Computed values

1. Sr2P2O7 in C2/m: r2SCAN+D3(BJ)-ATM atomic volume 14.6 Å3/atom; vs experimental value: Sr2P2O7 (Pna21): volume 14.42 Å³/atom (diffraction)
2. BaCdOPo in P63mc: MS0 (remark: doubtful: it includes the strain energy of another functional's geometry) E_f -1.53 eV per atom
3. ZrWO4 in I41/amd: DFT-r2SCAN lattice constant a 4.969 angstrom, lattice parameter c 10.11 angstrom, density 9.021 g/cm³, mean nearest-neighbor separation 2.142 angstrom, minimum atomic pair distance r_min 2.130 angstrom
4. Rb2Pd3S4(010) surface in Fddd, 8.0 Å film: r2SCAN+rVV10 work function 4.53 eV